| compound | symmetry | case | method | remark | result | lab value |
|---|---|---|---|---|---|---|
| rhombohedral Ca3SiO5 | R3m | neutral Ca vacancy (site 1 of 3), 27-atom cell, from the pure elements | revPBE | doubtful: it includes the strain energy of another functional's geometry | defect formation energy 7.54 eV | - |
| EuB6 | Pm-3m | - | GGA-PBEsol | - | atomic volume 10.0 Å3/atom | volume 10.51 Å³/atom (diffraction) |
| HfZrTi2O8 | Pm | - | PET-OMAD-S (machine-learned potential) | - | formation energy referenced to the Pmc21 phases of ZrTiO$_{4}$ and HfTiO$_{4}$ 0.025 meV atom⁻¹ | - |
| La$_{2}$O$_{2}$S | #12 | neutral S vacancy defect, biaxial ε$_{∥}$ = +1.2% on (10$\bar{1}$0), 30 atoms/cell | GGA-PBEsol | - | average displacement of first-nearest-neighbor atoms away from the defect site 0.011 Å; largest atomic shift in the host crystal 0.023 Å | - |
| CrSiTe3 | - | neutral Cr-on-Si antisite in a sheet, 30-atom cell | r²SCAN | - | total spin moment per cell 20 μ_B; highest spin magnetic moment among all atomic sites 3.327 μ_B | - |
| L10 AuAg | #123 | - | r2SCAN+rVV10 | - | average DOS within approximately ±0.4 eV of the Fermi level 0.254 states/eV per atom; unscreened plasma energy averaged over polarisation directions 8.737 eV; bare in-plane plasma frequency ω$_{p}$,ab 8.878 eV; ħω_p,c 8.449 eV; ρ$_{0λ}$ averaged over transport directions 9.071 10⁻¹⁶ Ω m²; basal-plane ρλ 8.628 10⁻¹⁶ Ω m² | Au0.5Ag0.5 (alloy, Fm-3m): plasma energy 9.02 eV (film, Drude term of a Drude plus two-critical-point model) |
| karrooite (MgTi2O5) | Cmcm | (001) surface, 15.0 Å film | r²SCAN | - | electron affinity 3.65 eV | - |
| In | #64 | - | SCAN | - | average DOS within approximately ±0.2 eV of the Fermi level 0.212 states/eV per atom; average Fermi velocity 7.828 10⁵ m/s | - |